Q: What does LDA (VWN) give for half-Heusler TaFeSb?
A: The hole effective mass mh* harmonically averaged over directions is 0.936 m0.

Task: estimate the PET-OMAD-S+D3(BJ) (machine-learned potential) result for ZrPtS4 (#10) (-3% biaxial strain in the (100) plane).
Answer: mean atomic volume 17.8 Å3/atom

Task: estimate the PBE result for CoIrAgCu (#156) (on the lattice of RuIrAgCu) (remark: doubtful).
Answer: intraband plasma frequency ωp (E ∥ c) 4.471 eV

Task: estimate the HSE06@PBE result for a sheet of AlBSb2.
Answer: ionization potential 5.05 eV

Q: What does PBEsol give for AuIn3 (#12) (-1.5% biaxial strain in the (001) plane)?
A: The maximum distance from In to its first-shell neighbors is 3.521 Å and the lattice strain perpendicular to the (001) planes is 1.469 %.

Q: What does PBEsol give for Ti2MoCu3 (P3m1) (at 15 GPa)?
A: The mean atomic volume is 12.7 Å3/atom.

Q: What does PBEsol give for TaTi3Si3Ge (#25) (-2.4% biaxial strain in the (001) plane)?
A: The a-axis length is 3.490 Å, the b is 4.314 Å, the unit-cell edge length c is 7.705 Å, the ρ_calc is 6.890 g/cm3, the avg. NN distance rNN is 2.581 Å and the shortest Si–X distance (X in the first shell) is 2.556 Å.

When unstrained SiO2 (P42/mnm) is measured, the optical gap is 8.75 eV (single crystal, 290 K, optical absorption threshold).
Task: estimate the PBE0@PBE result for alpha-quartz SiO2 (-1% uniaxial strain along [0001]).
Answer: computed minimum direct band gap 8.766 eV